Compound, Space group, Case, Functional, Remark, Volume per atom [Å3/atom], measured
Mg-Y-Co compound Mg3Y4Co2, "P2/m, no. 10", -1.5% uniaxial strain parallel to [100], SevenNet-0 (machine-learned potential), -, 23.9, -
platinum palladium germanide (PtPdGe2), "Pmn21, no. 31", under biaxial strain of +1.5% in the (001) plane, r²SCAN, -, 16.5, -
cesium indium bismuth iodide (Cs2InBiI6), "Fm-3m, no. 225", -, r²SCAN, -, 49.7, -
Mg-Co-Pb compound Mg2Co2Pb, "P4/mbm, no. 127", -, r²SCAN, doubtful, 17.9, -
molybdenum copper selenide (MoCu3Se4), "P-43m, no. 215", -, LDA, -, 20.4, -
C7H5N3O6, "P-1, no. 2", -, rVV10, doubtful: the cell isn't fully relaxed, 10.1, "volume = 10.99 Å³/atom (293 K, diffraction)"
CaV2O4, Fd-3m, -, SCAN, -, 11.9, CaV2O4 (Pnma): volume = 10.54 Å³/atom (diffraction)
rubidium thallium zinc phosphide (RbTlZn2P2), "P-3m1, no. 164", -, PET-OMat-S (machine-learned potential), -, 25.7, -
Pd2AsTe3, P-3m1, -, GGA-PBEsol, -, 22.4, -
Mn-Co compound MnCo7, "Fm-3m, no. 225", under biaxial strain of +1% in the (001) plane, SevenNet-l3i5 (machine-learned potential), -, 10.5, -
sodium niobate, "Pm-3m, no. 221", -, PET-OMat-S (machine-learned potential), -, 12.9, volume = 12.24 Å³/atom (diffraction)
cadmium selenide, "P63/mmc, no. 194", initial structure: C2/m, HSE06+D3(BJ), -, 26.4, CdSe (P63mc): volume = 28.05 Å³/atom (diffraction)